compound & symmetry & case & functional & remark & result & measured \\
\hline
orthorhombic Al$_3$Cu$_2$Sr & Cmcm, no. 63 & Si$_{Al}$ (7-fold site), 1-in-12 replacement & GGA-PBEsol & - & ΔE$_{sub}$ 0.02 eV & - \\
rhombohedral VMgF$_6$ & R$\bar{3}$, no. 148 & Cl$_{F}$, 1-in-24 replacement & HISS & - & net magnetic moment of the simulation cell (spin only) 4 Bohr magnetons; max. atomic spin moment m$_s$ 0.833 Bohr magnetons & - \\
triclinic CaGe$_2$O$_5$ & - & - & r²SCAN & - & a 5.421 angstrom; unit-cell parameter b 5.537 angstrom; cell parameter along the c axis 6.881 angstrom & c = 6.862 Å (powder X-ray diffraction, on the paper's own axes) \\
rhombohedral AgBa$_2$O$_6$I & R$\bar{3}$, no. 148 & neutral Vac$_{Ba}$, 40-atom cell, chemical potentials of the pure elements & GGA-PBEsol & - & formation enthalpy 8.27 eV & - \\
delafossite copper aluminum oxide & R$\bar{3}$m, no. 166 & Ru$_{Al}$, 1-in-7 replacement & HSE & - & ΔE$_{sub}$ 5.77 eV & - \\
CaCu2O3 & Pmmn & (100) surface, 6.1 Å film & HSE & doubtful: this k-mesh is coarse for a metal & work function φ 4.05 eV & - \\
monoclinic Co$_2$LuY$_3$Mg$_3$ & Pm, no. 6 & - & optB88-vdW & - & computed E$_{gap}$ 0.00 eV & - \\
tetragonal SnSc$_3$O(100) surface & P4/mbm, no. 127 & film thickness 6.2 Å & optB86b-vdW & - & N(E) within ~0.2 eV of E$_F$ 1.022 states/eV per atom & - \\